Computed values

We ran r²SCAN on GeO2 (001) (space group I41/amd) (film 13.7 angstroms in thickness) and found that its calculated band-gap energy is 0.39 eV. In experiments on bulk GeO2 (rutile, P42/mnm), the band gap is 4.6 eV (single crystal, spectroscopic ellipsometry).
We ran DFT-LDA on a neutral Co interstitial in NiCo2S4 (space group I41/amd) (28-atom cell) and found that its mean density of states in a window of roughly ±0.4 eV centred on E_F is 0.467 states/eV per atom.
We ran HSE06@PBE on substitutional nitrogen on the oxygen site (site 6 of 8) in SiO2 (space group P1) (substituted fraction x = 1/16) and found that its calculated largest energy gap near the Fermi level is 3.323 eV, its calculated HOMO-LUMO gap is 3.207 eV, its total magnetic moment per cell is 1 μ_B and its maximum local spin moment is 0.284 μ_B. Experiment gives undoped SiO2 (amorphous, fused silica) a band gap of 9.0 eV (298 K).
We ran DFT-LDA on HfPtS2Se2 (space group Pm) and found that its electron effective mass m* is 0.39 m_0.
We ran GGA-PBEsol on Ta4MoWC2N4 (space group Cm) and found that its mean interatomic distance between tungsten and its 6 nearest neighbouring atoms is 2.201 Å and its mean interatomic distance between molybdenum and its 6 nearest neighbouring atoms is 2.204 Å.
We ran rev-vdW-DF2 on an ultrathin sheet of W2Se3Te (space group C2/m) (1-layer) and found that its hole effective mass m_h* harmonically averaged over directions is 0.475 m_0.
When MgCdHg3S5 (100) (space group Imm2) (film 6.2 angstroms in thickness) is calculated with r²SCAN, the EA is 4.47 eV.
When substitutional chlorine on the tellurium site in hexagonal CdTe (substituted fraction x = 1/18) is calculated with GGA-PBE, the a-axis length is 4.695 Å, the c-axis lattice parameter is 7.622 Å, the average distance from the dopant site to its 4 nearest neighbors is 2.910 Å and the relative change in mean atomic volume is 0.325 %.
When FeSi (10-10) (space group P63/mmc) (film 4.8 angstroms in thickness) is calculated with GGA-PBEsol (remark: doubtful: it includes the strain energy of another functional's geometry), the surface energy per unit area is 1.87 J m⁻².
When Sr4Zr3TiO12 (space group Im-3m) is calculated with DFT-LDA (remark: doubtful: it includes the strain energy of another functional's geometry), the formation energy per atom is -3.61 eV per atom.
We ran MS2 on a neutral palladium vacancy in Sr2PdO3 (space group Immm) (biaxially strained by +3.6% in the (001) plane, supercell of 30 atoms, pure-element chemical potentials) (remark: doubtful: it includes the strain energy of another functional's geometry) and found that its ΔE_f is 2.45 eV.
We ran GGA-PBEsol on a neutral arsenic vacancy in SrCo2As2 (space group I4/mmm) (25-atom supercell) and found that its mean density of states in a window of roughly ±0.4 eV centred on E_F is 0.799 states/eV per atom, its spin polarisation in the vicinity of the Fermi level is 5.35 %, its total magnetic moment per cell is 1.135 μ_B and its maximum local spin moment is 0.204 μ_B.
When Cu2SnBi (11-20) (space group P-6m2) (film 8.5 angstroms in thickness) is calculated with optB88-vdW, the surface energy per unit area is 0.83 J m⁻².
When the (11-20) surface of WSiC2 (space group R3m) (7.8 Å film) is calculated with GGA-PBEsol (remark: doubtful: it includes the strain energy of another functional's geometry), the surface energy per unit area is 2.19 J m⁻².
When InGa2AlP4 (space group Pm) is calculated with GGA-PBEsol, the volumetric mass density is 3.926 g/cm³, the mean distance to the closest neighbouring atom is 2.376 Å, the a-axis length is 6.444 Å, the unit-cell parameter b is 3.909 Å, the c-axis lattice parameter is 6.803 Å and the lattice parameter β (conventional cell) is 90.06 degrees.
When Ca2CuGe (space group Amm2) is calculated with r²SCAN, the mean density of states in a window of roughly ±0.4 eV centred on E_F is 0.519 states/eV per atom.
When a (110) film of InAs (about 9 Å thick, with N for the outermost As) is calculated with GGA-PBEsol, the VBM depth below vacuum is 4.87 eV.
We ran SevenNet-0 (machine-learned potential) on IrPtAu2 (11-20) (space group P-6m2) (film 5.5 angstroms in thickness) and found that its surface energy per unit area is 1.48 J m⁻².
When TiVO4 (space group P-421m) is calculated with GGA-PBEsol, the formation energy per atom is -2.75 eV per atom.
We ran DFT-LDA on the (111) surface of Na2O (space group Fm-3m) (9.6 Å film) and found that its VBM depth below vacuum is 3.40 eV.
We ran GGA-PBE on MgZnO2 (space group P3m1) ((0001) biaxial strain, ε_∥ = +0.8%) and found that its calculated largest energy gap near the Fermi level is 1.709 eV and its calculated HOMO-LUMO gap is 1.709 eV. Experiment gives Mg0.5Zn0.5O (alloy) a band gap of 4.5 eV (film, metastable solid solution).
When substitutional tin on the silicon site in SiMoN2 (space group P3m1) (11.1% Sn doping) is calculated with GGA-PBE, the a-axis length is 2.938 Å, the c-axis lattice parameter is 5.825 Å, the average distance from the dopant site to its 4 nearest neighbors is 2.069 Å and the relative change in mean atomic volume is 2.984 %.
We ran MACE-MPA-0+D3(BJ) (machine-learned potential) on Cd substituting for In in zinc-blende InP (space group F-43m) (1 in 16) and found that its ΔE_sub is 0.27 eV.
We ran GGA-PBEsol on LiAgCO3 (space group P21) and found that its formation energy per atom is -1.34 eV per atom.
We ran GGA-PBEsol on a neutral aluminum vacancy (site 1 of 2) in Al4TaNb3O16 (space group Immm) (24-atom supercell) (remark: doubtful: the moment doesn't fit the electron count, so bands are partly filled on this k-mesh) and found that its total magnetic moment per cell is 2.656 μ_B and its maximum local spin moment is 0.329 μ_B.
We ran r2SCAN0 on a neutral Ta vacancy in KTaO3 (space group Pm-3m) (40-atom cell) (remark: doubtful: the moment doesn't fit the electron count, so bands are partly filled on this k-mesh) and found that its calculated largest energy gap near the Fermi level is 1.173 eV, its calculated HOMO-LUMO gap is 0.000 eV, its total magnetic moment per cell is 4 μ_B and its maximum local spin moment is 0.499 μ_B. As measured, KTaO3 (Pm-3m) has a band gap of 3.6 eV (n-type).
When a slab cut parallel to the (010) plane of YScInN3 (~7 Å thick, indexed on the ordered crystal's axes, outermost Y replaced by Al) is calculated with HSE, the calculated E_g^dir is 1.907 eV.
We ran r2SCAN+rVV10 on HfZr2CN2 (001) (space group Immm) (film 9.8 angstroms in thickness) and found that its vacuum work function is 2.48 eV.
When Ge (111) (H-terminated 10.0 Å slab) is calculated with r²SCAN, the EA is 4.09 eV.
When YLuTa2O8 (space group P2) is calculated with GGA-PBE, the G_VRH is 45.08 GPa, the modulus of elasticity (Hill average) is 112.4 GPa, the highest Γ-point phonon frequency of the simulation cell is 792.8 cm-1, the E_mix (ref. YTaO4 and LuTaO4, both P2/c) is 4.348 meV per atom, the Poisson's ratio (Voigt–Reuss–Hill average) is 0.247 and the longitudinal acoustic velocity (polycrystalline average) is 4.003 km s⁻¹.
When substitutional germanium on the carbon site (site 2 of 2) in SnC3O8 (space group C2) (substituted fraction x = 1/6) is calculated with GGA-PBEsol, the a-axis length is 6.135 Å, the unit-cell parameter b is 6.186 Å, the c-axis lattice parameter is 6.574 Å, the average distance from the dopant site to its 4 nearest neighbors is 1.753 Å and the relative change in mean atomic volume is 10.17 %.
We ran GGA-PBE on rock-salt NiO (remark: not the ground state) and found that its mean density of states in a window of roughly ±0.2 eV centred on E_F is 0.561 states/eV per atom, its mean carrier speed at the Fermi energy is 2.885 10⁵ m/s, its spin polarisation in the vicinity of the Fermi level is 8.42 % and its maximum local spin moment is 1.451 μ_B. Experimentally, it has an ordered moment of 1.81 μB (single crystal, for Ni, spin moment gS, neutron diffraction).